DFT results

formula; symmetry; system; theory; remark; result; experiment
Nb3Ru6AlAg2; Immm; -; DFT-PBEsol; doubtful: the average over energy may be far from the value at the Fermi level itself, and can even change the other way; near-Fermi-level density of states (DOS, window half-width ≈ 0.4 eV) 0.851 states/eV per atom; -
Ba2MgSeO6; Fm-3m; +2.4% (001) biaxial strain; MACE-MPA-0 (machine-learned potential); -; V/N 13.5 Å^3/atom; -
CrRh3; Pm-3m; uniaxial strain ε = +2.4% along [111]; PBEsol+DMFT; -; calculated Eg 0.00 eV; -
LaRuCoSi2; I-4m2; -; DFT-PBEsol; -; E_form -0.83 eV/atom; -
B8P6SbAs; Amm2; uniaxial strain ε = -1.2% along [001]; GLLB-SC; -; average electron effective mass 0.30 m0; -
ordered Ba0.5Sr0.5SnBr6; R-3m; -; SevenNet-0 (machine-learned potential); doubtful: it relaxed to a cell whose proportions differ from the given one's by over 8%; "C11 2.70 GPa; C12 1.00 GPa; C13 1.60 GPa; C33 32.35 GPa; C44 0.94 GPa"; -
KLaBr4; P4/mmm; -; DFT-HSE06; -; "C33 32.72 GPa; C44 6.26 GPa; ν_VRH 0.301; polycrystalline P-wave velocity 3.120 km/s; polycrystalline transverse sound velocity 1.666 km/s; θD from the mean sound velocity 169.9 K"; -
Sn4Cd4SeSTe6; P-1; on the lattice of Sn4Ge4SeSTe6; DFT-PBEsol; -; near-Fermi-level density of states (DOS, window half-width ≈ 0.4 eV) 0.201 states/eV per atom; -
C7H8N4S; P2_1; -; HSE06+D3; -; V/N 10.1 Å^3/atom; volume = 10.49 Å³/atom (296 K, diffraction)
Nb3MoAl4; Fmm2; -; DFT-PBEsol; -; near-Fermi-level density of states (DOS, window half-width ≈ 0.4 eV) 0.698 states/eV per atom; -
ScTeCl; Pmmn; -; B1WC; -; calculated direct gap Eg,dir 1.521 eV; -
Sc5RhZn4; P4/mmm; -; OFR2; -; near-Fermi-level density of states (DOS, window half-width ≈ 0.2 eV) 0.773 states/eV per atom; -
CoAl5; P-62m; -; DFT-PBEsol; -; "ρ 3.754 g/cc; average nearest-neighbor distance ⟨dNN⟩ 2.654 Å; a 4.756 Å; lattice parameter c 4.376 Å; Co-site bond length averaged over the 12 nearest neighbours 2.701 Å"; -
Pb2SiO4; Pnma; at 2.5 GPa; DD-RSH-CAM; -; calculated Eg 4.96 eV; -
ordered LaPd2Sn1.5Si0.5; P-4m2; -; DFT-r2SCAN; -; near-Fermi-level density of states (DOS, window half-width ≈ 0.2 eV) 0.504 states/eV per atom; -
Co4Pt5Zn; P4/mmm; -; DFT-PBEsol; -; lowest ω_opt(Γ) (< 0 if imaginary) 44.25 cm^-1; -